Calculated properties

With vdW-DF2, we obtain for rock salt europium(II) telluride a magnetic moment of 3.50 μB/atom. Calculations on A15 trichromium silicide with r2SCAN+rVV10 yield a lattice constant a of 4.491 Å. In experiments on it, a = 4.56 Å (cubic). Calculations on type-a potassium copper trifluoride with PBE (remark: the highest polar mode's) yield a TO phonon at Γ of 459 cm⁻¹. With HSE06, we obtain for tetragonal pentatantalum trisilicide a volume of 15.7 Å³/atom. Experimentally, it has a volume of 15.44 Å³/atom (diffraction). Calculations on BGO (BGO) with vdW-DF2 yield a bulk modulus of 50 GPa. With G₀W₀@r2SCAN, plus r2SCAN's shift by spin-orbit coupling, we obtain for CsYTe₃O₈ (R3̄) (r²SCAN-relaxed geometry) a computed band gap of 5.32 eV. Calculations on rutile zinc difluoride (P4₂/mnm) with vdW-DF-cx yield a volume of 11.7 Å³/atom. Experimentally, ZnF2 (P42/mnm) has a volume of 11.55 Å³/atom (diffraction). With r2SCAN, Reuss's bound at 300 K, we obtain for skutterudite CoAs3 (Im-3) a bulk modulus of 119 GPa. Experimentally, CoAs3 (Im-3) has a bulk modulus of 101 GPa (skutterudite). With PBE0, we obtain for B2 thallium(I) chloride a highest phonon at Γ with LO-TO splitting of 157 cm⁻¹ and a LO phonon at Γ of 157 cm⁻¹. Experiment gives TlCl (Pm-3m) a zone-centre LO phonon of 158 cm⁻¹ (infrared reflectivity oscillator fit). With vdW-DF3-opt2, we obtain for scheelite-type lead(II) molybdate a bulk modulus of 74 GPa. Experiment gives it a bulk modulus of 71 GPa. Calculations on cubic perovskite TlMnCl3 (Pm-3m) with BLYP yield a lattice constant a of 5.144 Å. Experiment gives it a = 5.02 Å (G0, cubic perovskite, 330 K). Calculations on A15 Cr₃Ga with rev-vdW-DF2 yield a volume of 11.9 Å³/atom. As measured, it has a volume of 12.58 Å³/atom (diffraction). Calculations on pyrite-type manganese diselenide with RPBE yield a formation energy of -0.28 eV/atom. In the lab, MnSe2 (Pa-3) shows a formation enthalpy of -40 kcal/mol, or -0.578 eV/atom. Calculations on C40 NbSi2 (P6222) with revPBE+D3 yield a volume of 13.9 Å³/atom. Experiment gives NbSi2 (P6222) a volume of 14.60 Å³/atom (diffraction). Calculations on rutile-type cobalt fluoride with optB86b-vdW yield a formation energy of -1.79 eV/atom. As measured, CoF2 (P42/mnm) has a formation enthalpy of -692 kJ/mol (298 K). With vdW-DF-cx, we obtain for B2 cesium chloride an elastic constant C33 of 37.6 GPa, an elastic constant C44 of 10.5 GPa and an elastic constant C66 of 10.5 GPa. When it is measured, the C44 is 8.2 GPa (CsCl structure, 298 K, adiabatic).